First-principles data

Calculations on Al₂AuZn₃ [R3̄m, no. 166] (on the lattice of Mg2AuZn3) with PBEsol yield a D(E) averaged from about 0.2 eV below to about 0.2 eV above E_F of 0.359 states/eV per atom, a free-carrier plasma energy averaged over all directions of 9.021 eV, an in-plane Drude plasma frequency of 8.523 eV, an intraband plasma energy for polarisation parallel to the c axis of 9.942 eV, a direction-averaged ρλ of 7.611 10⁻¹⁶ Ω m² and a product of resistivity and electron mean free path in the ab plane of 8.586 10⁻¹⁶ Ω m².
Calculations on In₅PAs₂Sb₂ [Imm2, no. 44] with PET-MAD-S 1.6 (machine-learned potential) (remark: without LO-TO splitting) yield an ω_max(Γ) of 304 cm^-1.
With HSE06, we obtain for AgAlS2 [P-4m2] a calculated energy band gap of 2.7 eV. Measurements on AgAlS2 (I-42d) find a band gap of 3.13 eV (single crystal, room-temperature gap).
Calculations on LiAgS [F-43m] with LDA yield an average volume per atom of 17 A^3/atom.